wurtzite CdS (P6<sub>3</sub>mc)
functional: DFT (LDA)
shear modulus (Hill average): 18.06 GPa
Young's modulus (Hill average): 49.71 GPa
elastic constant C11: 92.39 GPa
elastic constant C12: 57.70 GPa
elastic constant C13: 50.00 GPa
elastic constant C33: 103.0 GPa
lab value: shear modulus = 15 GPa (hexagonal, 293 K, polycrystal average from single-crystal data), Young's modulus = 42 GPa, C11 = 84.31 GPa (B4 (α-ZnS type), 300 K), C12 = 54 GPa, C13 = 47.3 GPa, C33 = 91.83 GPa (B4 (α-ZnS type), 300 K)

trigonal Zn<sub>6</sub>SSe<sub>4</sub>Te (P3m1)
functional: HSE03
calculated smallest direct gap: 1.130 eV

LiPO3 (R3m)
functional: r²SCAN+D3(BJ)
electron effective mass: 0.68 m_e

Nb4Ni2C (Fd-3m)
functional: DFT (PBE)
volume: 14.4 Å³/atom

trigonal ScInAl<sub>2</sub>O<sub>6</sub> (P-3m1), at 9 GPa
functional: DFT (PBEsol)
hole mass (harmonic mean over directions): 1.520 m_e

ferroelectric LiTaO<sub>3</sub> (R3c), started as Cc
functional: revPBE
energy relative to the C2/c structure: -20.87 meV/atom

willemite-II Si<sub>3</sub>N<sub>4</sub>
functional: rSCAN
calculated band gap: 4.74 eV
lab value: Si3N4 (amorphous): band gap = 5.0 eV (298 K)

layered LiNiO2 (R-3m), +1.2% biaxial strain in the (0001) plane
functional: WC
density of states within about 0.2 eV of the Fermi level: 0.589 states/eV per atom
mean Fermi velocity: 1.599 10⁵ m/s
spin polarisation near the Fermi level: 99.97 %
largest spin moment on one atom: 0.770 μB

GeSn2C3 (P3m1)
functional: rev-vdW-DF2
density of states within about 0.2 eV of the Fermi level: 0.254 states/eV per atom

monoclinic Ni<sub>3</sub>Sn<sub>4</sub> (C2/m), at 3 GPa
functional: DFT (PBE)
lattice constant a: 12.19 Å
lattice constant b: 4.061 Å
lattice constant c: 5.229 Å
density: 8.660 g/cm³
mean distance to the nearest neighbour: 2.589 Å
shortest distance from Ni to its first shell of neighbours: 2.534 Å
lab value: Ni3Sn4 (C2/m): a = 12.214, b = 4.06, c = 5.219 Å (diffraction, on the paper's own axes); Ni3Sn4 (C2/m) at ambient pressure: density = 8.65 g/cm³ (298 K)

KAgN2O4 (Cm)
functional: DFT (PBE)
calculated band gap: 2.17 eV

Al5Co2MnPtIr (Pm)
functional: PET-OMat-S (machine-learned potential)
bulk modulus: 174 GPa